crystal  space group  case  functional  remark  result  experimental value
PtZnGa<sub>2</sub>Al<sub>2</sub>  #160  -  SevenNet-l3i5 (machine-learned potential)  without LO-TO splitting  highest-frequency Γ mode without LO–TO splitting 263 1/cm  -
ordered In<sub>0.5</sub>Ga<sub>0.5</sub>P<sub>0.5</sub>As<sub>0.5</sub>  #156  -  HSEsol  -  theoretical electronic band gap 0.6 eV  -
ordered Ge<sub>0.1</sub>Si<sub>0.9</sub>  #8  neutral silicon vacancy (V<sub>Si</sub>) (site 8 of 9), supercell of 30 atoms  GGA-PBE  -  average outward displacement of the defect's nearest neighbors -0.194 angstrom; max. displacement of host atoms 0.291 angstrom  -
BaCu2As2  I4/mmm  (101) surface, 3.9 Å film  GGA-PBEsol  -  surface formation energy 0.8 J m⁻²  -
MoSTe  -  two-dimensional (2D) nanosheet  GGA-PBE  doubtful  harmonic average of the effective mass of holes over crystal directions 5.334 m0  -
Ga<sub>2</sub>AlAs<sub>3</sub>  #1  neutral gallium vacancy (V<sub>Ga</sub>) (site 2 of 4), relative to the pure elements, supercell of 24 atoms  SevenNet-0 (machine-learned potential)  -  defect formation energy 2.2 eV  -
CoCuAl  #216  (110) slab, film thickness 5.9 Å  GGA-PBE  doubtful  avg. NN distance r<sub>NN</sub> 2.370 angstrom; slab thickness d between the centres of the outermost atoms 4.622 angstrom; minimum nearest-neighbour distance 2.282 angstrom  -
Ga3AsSb2  Cmc21  (110) surface, 12.4 Å film  GGA-PBEsol  -  ionization energy 4.7 eV  -
ordered Cd<sub>0.5</sub>Zn<sub>0.5</sub>Se  #160  -  LDA  -  theoretical electronic band gap 0.4 eV  Cd0.5Zn0.5Se (alloy, F-43m): band gap = 2.1 eV (experimental value quoted from Adachi's 2009 compilation)
SnGe2Si3N8  Pm  C substituting for N (site 2 of 8), 12.5% C  GGA-PBEsol  doubtful  total spin magnetic moment of the cell 0.084 μ_B; maximum spin magnetic moment on a single atom 0.026 μ_B  -
WMo3S5Se3  Pm  -  HSE  -  theoretical electronic band gap 1.3 eV  -
ZnSnCTe  #160  -  GGA-PBEsol  -  mean atomic volume 21 Å3/atom  -
Nb<sub>4</sub>CN<sub>2</sub>  #119  phosphorus-for-nitrogen substitution (P<sub>N</sub>) (site 2 of 2), substitution level 1/10  GGA-PBEsol  -  density of states N(E) averaged over approximately E<sub>F</sub> ± 0.4 eV 0.467 states/eV per atom  -
ordered Sn<sub>0.25</sub>Si<sub>0.25</sub>Ge<sub>0.5</sub>  #156  +2% biaxial strain in the (0001) plane  r²SCAN  -  density of states N(E) averaged over approximately E<sub>F</sub> ± 0.4 eV 0.069 states/eV per atom  -
fluorite-type cobalt disilicide  #225  arsenic-for-silicon substitution (As<sub>Si</sub>), substitution level 1/16  GGA-PBEsol  -  a-axis lattice constant 5.329 angstrom; mean dopant–neighbour distance over the 4 closest atoms 2.313 angstrom; relative change in mean atomic volume 0.911 %  -
Ni<sub>4</sub>CuAl<sub>5</sub>  #83  neutral aluminum-on-nickel antisite defect (Al<sub>Ni</sub>), supercell of 30 atoms  LDA  -  density of states N(E) averaged over approximately E<sub>F</sub> ± 0.4 eV 0.281 states/eV per atom  -